Task: estimate the BEEF-vdW result for Ga2 Mg2 N1 P1 (space group Imma) (remark: doubtful: the cell and its end members may not have kept one structure).
Answer: energy of mixing ΔE_mix (reference states: MgGaN and MgGaP, both in space group P4/nmm) 99.30 meV per atom

Q: What does DFT-r2SCAN give for Ca2 La4 Pd3 Pt3 (space group I4/mmm)?
A: The density is 9.056 g/cc, the mean nearest-neighbor separation is 3.098 Å, the unit-cell parameter a is 5.117 Å, the c is 21.57 Å, the mean bond length at the Pd site for 8-fold coordination is 3.127 Å and the mean bond length at the Pt site for 8-fold coordination is 3.128 Å.

Q: What does optB88-vdW give for Ag3 Sc2 (space group I4/mmm) (under 5 GPa)?
A: The density of electronic states g(E) within roughly 0.2 eV on either side of the Fermi level is 0.702 states/eV per atom.

Task: estimate the DFT-r2SCAN result for Mg4PtAgGe2 (space group P-6m2).
Answer: E_form -0.3 eV per atom

Q: What does DFT (LDA) give for Cd1 H6 Ir1 Na1 (space group F-43m) (remark: without LO-TO splitting)?
A: The top zone-centre optical mode is 2096 cm^-1.

Task: estimate the AM05 result for Co4 Ga1 Y1 (space group F-43m) (-3% strain along the [001] axis, no transverse cell relaxation).
Answer: net magnetic moment μ 0.7 μB/atom
In the lab, unstrained Co4 Ga1 Y1 (alloy, P6/mmm) shows a saturation moment per atom of 0.7167 μB (4 K, magnetisation to 9 T).

Task: estimate the SCAN+rVV10 result for Fr1 S2 Y1 (space group P6₃/mmc).
Answer: reciprocal of the direction-averaged inverse hole effective mass 0.703 m0

Task: estimate the PET-MAD-S 1.6 (machine-learned potential) result for NaCl-type gallium(II) telluride ((001) plane strained biaxially by +1.5%).
Answer: elastic strain energy 3.464 meV per atom and average in-plane stress (tensile positive) 1.436 GPa

Task: estimate the DD-r2SCANH result for alpha-gallium(III) nitride.
Answer: computed minimum direct energy gap 3.540 eV
In the lab, GaN (P63mc) shows a band gap of 3.4 eV (bulk).

Q: What does DFT-r2SCAN give for TaNiSi4 (space group R-3m)?
A: The E_form is -0.2 eV per atom.

Q: What does DFT-r2SCAN give for ZrNbB4 (space group Pmmm) (1 + 1 superlattice)?
A: The mean bond length at the Nb site for 12-fold coordination is 2.487 Å.

Task: estimate the DFT-HSE06 result for YNb2Al4 (space group I4/mmm).
Answer: computed electronic band gap 0.0 eV

Q: What does DFT-PBEsol give for Ge1 Si7 (space group Cm) ((001) plane strained biaxially by -1.6%) (remark: without LO-TO splitting)?
A: The top zone-centre optical mode is 515 cm^-1.

Q: What does DFT-PBEsol give for Ce₂O₂Se (cerium oxyselenide) (space group P-3m1)?
A: The density is 6.993 g/cc, the mean nearest-neighbor separation is 2.470 Å, the unit-cell parameter a is 3.936 Å, the c is 6.924 Å and the ⟨d_NN⟩ (Ce site, 4-fold coordination) is 2.344 Å.

Q: What does DFT (LDA) give for Au1 O4 Sb1 (space group C2/c) (remark: doubtful)?
A: The reciprocal of the direction-averaged inverse hole effective mass is 4.125 m0.

Q: What does DFT-PBEsol give for Te4 V1 W1 (space group P-6m2)?
A: The net magnetic moment μ is 0.2 μB/atom.